DFT results

[r²SCAN] B1 YN: volume = 14.7 Å³/atom; vs experiment: volume 14.50 Å³/atom (diffraction)
[PBE] MgZnF4 (space group P-421m): volume = 11.8 Å³/atom
[PBE] Li2Au5 (space group C2/m): formation energy = -0.28 eV/atom
[PBE] SnMgSe2 (space group R-3m): volume = 24.6 Å³/atom
[HSE06] Zn2HfO4 (space group Fd-3m): calculated widest gap near the Fermi level = 4.220 eV, calculated gap between filled and empty levels = 4.220 eV
[LDA] 2H-MoS2 (space group P63/mmc), neutral Mo vacancy, 24-atom cell, S-rich (remark: doubtful: it includes the strain energy of another functional's geometry): formation energy = 3.91 eV
[optB86b-vdW] NbMoSSe3 (space group P3m1) (remark: doubtful: it includes the strain energy of another functional's geometry): formation energy = -0.85 eV/atom
[PBE] NbSiC2 (space group P63mc), nitrogen atom occupying a carbon lattice site (N_C) (next to 3 Nb and 1 Si), 1 of 16 replaced: density of states within about 0.4 eV of the Fermi level = 0.383 states/eV per atom
[LDA] Au, (001) film, about 10 Å thick, with Pt for the outermost Au (remark: doubtful): density of states within about 0.2 eV of the Fermi level = 0.977 states/eV per atom
[PBEsol] cubic BaF2 (space group Fm-3m): volume = 19.2 Å³/atom; vs experiment: volume 19.86 Å³/atom (diffraction)
[HSE06@PBE] BN (space group Fmm2), 2D sheet, thickness of 2 layers: electron affinity = 1.15 eV; vs experiment: BN (cubic, F-43m): electron affinity -0.3 eV
[revPBE] MnP-type PtSi(100) surface, thickness t = 5.6 Å: density of states within about 0.2 eV of the Fermi level = 0.567 states/eV per atom